Computed values

At the r²SCAN+rVV10 level, Cs2Hf2Te5 in C2/m shows a density of 6.25 g/cm³, an E_compound − E_competing phases of 20 meV atom⁻¹ and an E_coh per atom of 4.17 eV/atom. According to a hybrid's calculation of manganese's light (HSE06 ΔSCF on r²SCAN+U's structure, scaled to measurement), CaSiF₆ in P-31c has a Mn²⁺ emission energy of 2.48 eV. At the PET-MAD corrected by r²SCAN+U, by classical dynamics level, BaPb₂F₆ in Immm (element: F, temperature: 800, vacancies: 0) (remark: from a line fitted to a curved Arrhenius plot) shows an activation energy of fluorine self-diffusion in the defect-free crystal from molecular dynamics with a DFT-corrected interatomic potential of 0.42 eV. At the r²SCAN+rVV10 level, the (213) surface of Cs3In2AlTe6 in I4/mcm shows a specific surface energy of 0.31 J/m².